Computed values

At the r2SCAN+rVV10 level, YMnBr (P$\bar{3}$m1) shows a V/N of 25.1 Å³/atom.
At the r2SCAN+rVV10 level, Li$_{3}$LaSb$_{2}$ (P$\bar{3}$m1) (spin polarization neglected) shows a V/N of 22.9 Å³/atom.
At the DFT-r2SCAN level, Sr$_{4}$O(PO$_{4}$)$_{2}$ (I$\bar{4}$2m) shows a V/N of 15.4 Å³/atom.
According to DFT-HSE06, Li4Cr3MoO8 (R-3m) has a V/N of 9.0 Å³/atom.
At the DFT-r2SCAN level, ScRhBi (P-62m) shows a V/N of 20.2 Å³/atom.
At the DFT-r2SCAN level, ThPt$_{5}$Sn (R$\bar{3}$m) shows a V/N of 18.6 Å³/atom.
At the DFT-r2SCAN level, Bi2TeS (P3m1) shows a V/N of 32.5 Å³/atom.
At the r2SCANh level, Cs$_{2}$SiS$_{3}$ (C2/m) shows a V/N of 33.7 Å³/atom.
At the DFT-r2SCAN level, K3Mn2P2F (P4/nmm) shows a V/N of 22.2 Å³/atom.
According to DFT-r2SCAN, Y$_{2}$Au (Pnma) has a V/N of 26.4 Å³/atom. Experiment gives Y2Au (Pnma) a volume of 26.05 Å³/atom (293 K, diffraction).
According to DFT-PBE, K$_{2}$Ag$_{4}$Se$_{3}$ (P$\bar{4}$m2) has a V/N of 44.7 Å³/atom. In experiments on K2Ag4Se3 (C2/m), the volume is 24.69 Å³/atom (diffraction).
At the HSEsol level, Tl$_{2}$GeSe$_{3}$ (P$\bar{1}$) shows a V/N of 28.9 Å³/atom.
At the r2SCAN+rVV10 level, KNaAu2O4 (P2/m) shows a V/N of 15.7 Å³/atom.
At the DFT-r2SCAN level, quaternary Heusler VFeCoAl shows a V/N of 11.8 Å³/atom.
According to DFT-r2SCAN, Fr$_{2}$TlBr$_{5}$ (P4/mmm) has a V/N of 43.9 Å³/atom.
At the DFT-r2SCAN level, BaCoS$_{2}$ (Pmmn) shows a V/N of 22.9 Å³/atom. In the lab, BaCoS2 (Cmme) shows a volume of 23.35 Å³/atom (diffraction).
According to DFT-r2SCAN, Rh$_{3}$Bi$_{2}$Se$_{2}$ (C2/m) has a V/N of 21.2 Å³/atom.
According to DFT-r2SCAN, CuGaO(PO$_{4}$) (C2/m) has a V/N of 11.6 Å³/atom.
According to r2SCAN+rVV10, RbFeS2 (C2) has a V/N of 25.0 Å³/atom.
At the DFT-PBE level, MoS$_{2}$ (molybdenum(IV) sulfide) (Pm) shows a V/N of 19.5 Å³/atom. Experiment gives MoS2 (R3m) a volume of 17.68 Å³/atom (diffraction).
According to DFT-r2SCAN, Th$_{2}$Fe$_{2}$Co$_{15}$ (R$\bar{3}$m) has a V/N of 13.0 Å³/atom.
According to r2SCAN+D4, H$_{4}$POCl (Cm) has a V/N of 13.8 Å³/atom.
According to DFT-r2SCAN, KCuTe (P63/mmc) has a V/N of 28.6 Å³/atom. In experiments on KCuTe (P63/mmc), the volume is 28.57 Å³/atom (diffraction).
At the DFT-PBE level, PbI$_{2}$ (lead diiodide) (Cmce) shows a V/N of 50.5 Å³/atom. In experiments on PbI2 (R-3m), the volume is 41.84 Å³/atom (diffraction).